InPtY (space group P-62m, hexagonal) by DFT (r2SCAN) => a-axis length 7.628 Å, c lattice constant 3.874 Å; vs observed: a = 7.583 Å